Computed values

Zn2NiSeO6 (C2/c), (201) surface
functional: r²SCAN+U
surface energy: 1.03 J/m²

CdAl4As4S (R3m)
functional: r²SCAN, Reuss's bound at 300 K
Reuss bulk modulus at 300 K by r2SCAN: 71.0 GPa

Mg3UN4 (Cmmm, orthorhombic)
functional: r²SCAN
volume: 11.6 Å³ per atom

ZnRuO4 (P2/c, monoclinic), gap: HSE06
functional: r²SCAN with the gap of HSE06, with independent particles
thickness for an optical density of 3 at 193 nm: 88 nm
film's refractive index n at 193 nm: 2.18
film's extinction coefficient k at 193 nm: 1.19

Ba8AuBi5 (I-4, tetragonal)
functional: HSE06
calculated least direct gap: 1.17 eV

Li2BaMnV2O8 (P-3, trigonal)
functional: Boltzmann equation in r²SCAN+U
share of the lattice thermal conductivity that is tunnelling between modes at 300 K by the Boltzmann equation in r2SCAN+U: 10.49 %
mean width of the phonons, as a share of their frequency, at 300 K by the Boltzmann equation in r2SCAN+U: 2.29 %

Nd3Te4 (I4/mmm, tetragonal)
functional: r²SCAN, Reuss's bound at 300 K
Reuss bulk modulus at 300 K by r2SCAN: 46.2 GPa

SrNi2(AsO4)2 (R-3)
functional: r²SCAN+U
shear modulus: 46 GPa
Young's modulus: 113 GPa

AgZnGaTe3 (Cm, monoclinic), temperature: 300, grain: 20, mass of: Te, mass: 79.0
functional: Boltzmann equation in r²SCAN+rVV10, with Te's mass set to 79
share of the lattice thermal conductivity that is tunnelling between modes at 300 K by the Boltzmann equation in r2SCAN, with one element's mass changed: 2.64 %
share of the heat-carrying phonons' scattering that is by four-phonon collisions at 300 K by the Boltzmann equation in r2SCAN, with one element's mass changed: 24.4 %
free path beyond which half of the heat is carried at 300 K by the Boltzmann equation in r2SCAN, with one element's mass changed: 91.8 nm
lattice thermal conductivity along a at 300 K by the Boltzmann equation in r2SCAN, with one element's mass changed: 2.70 W/(m K)
lattice thermal conductivity along b at 300 K by the Boltzmann equation in r2SCAN, with one element's mass changed: 3.41 W/(m K)
lattice thermal conductivity along c at 300 K by the Boltzmann equation in r2SCAN, with one element's mass changed: 2.58 W/(m K)

CsSbSe2(110) surface (P21/c, monoclinic)
functional: r²SCAN+rVV10
surface energy: 0.24 J/m²

SrSnGeO5 (C2/c, monoclinic)
functional: HSE06
calculated band gap: 4.35 eV

LiNbO3-type zinc metatitanate
functional: r²SCANh
calculated least direct gap: 4.30 eV
density: 5.26 g/cm³
energy above competing phases: 35 meV/atom
expt.: ZnTiO3 (R-3): band gap = 3.06 eV, density = 5.16 g/cm³

InGeTe3 (R-3, rhombohedral), temperature: 300
functional: r²SCAN+rVV10
lattice thermal conductivity in its best direction at 300 K by the Boltzmann equation in r2SCAN: 2.27 W/(m K)
share of the heat-carrying phonons' scattering that is by four-phonon collisions at 300 K by the Boltzmann equation in r2SCAN: 6.2 %
free path beyond which half of the heat is carried at 300 K by the Boltzmann equation in r2SCAN: 36.3 nm
lattice thermal conductivity along a at 300 K by the Boltzmann equation in r2SCAN: 2.27 W/(m K)
lattice thermal conductivity along b at 300 K by the Boltzmann equation in r2SCAN: 2.27 W/(m K)
lattice thermal conductivity along c at 300 K by the Boltzmann equation in r2SCAN: 0.72 W/(m K)
expt.: thermal conductivity = 1.083 W/(m K) (polycrystal, 300 K, less the electrons' part, total conductivity less the Wiedemann-Franz electronic part), thermal conductivity = 0.75 W/(m K) (polycrystal, 95% dense, 295 K, laser flash)

BiSb3Te6 (R-3m, rhombohedral)
functional: HSE06+D3
calculated least direct gap: 0.24 eV
density: 7.25 g/cm³
energy above competing phases: 0 meV/atom
expt.: BiSb3Te6 (alloy, R-3m): band gap = 0.17 eV (FTIR absorption edge)

SmCoIn5 (P4/mmm)
functional: r²SCAN
phonon-limited resistivity at 300 K along the best direction in r2SCAN: 10.85 μΩ cm

spinel cadmium aluminate
functional: HSE06
calculated band gap: 4.49 eV